DFT results

## C16H8N2 (#2)
r2SCAN+D3(BJ) results
b-axis lattice constant: 8.303 angstrom
c: 9.014 angstrom
density: 1.444 g/cm^3
mean distance to the closest neighbouring atom: 1.170 angstrom
shortest bond length from H to its first coordination sphere: 1.081 angstrom
maximum first-shell bond length around hydrogen: 1.083 angstrom
experiment: a = 3.798, b = 8.391, c = 9.099 Å (103 K, X-ray diffraction, on the paper's own axes)

## Cl4 Ga1 Hg1 (#2)
HSE06+D3 results
remark: doubtful: two programs disagree under rev-vdW-DF2
b-axis lattice constant: 6.719 angstrom

## C9H6FNO3S (#2)
HSE06+D3 results
remark: doubtful: two programs disagree under rVV10
b-axis lattice constant: 7.799 angstrom
experiment: a = 5.682, b = 7.984, c = 11.594 Å (single crystal, 298 K, single-crystal X-ray diffraction, on the paper's own axes)

## Ag2 As1 F5 O1 (#44)
HSE06 results
b-axis lattice constant: 7.846 angstrom
density: 4.133 g/cm^3
mean distance to the closest neighbouring atom: 1.856 angstrom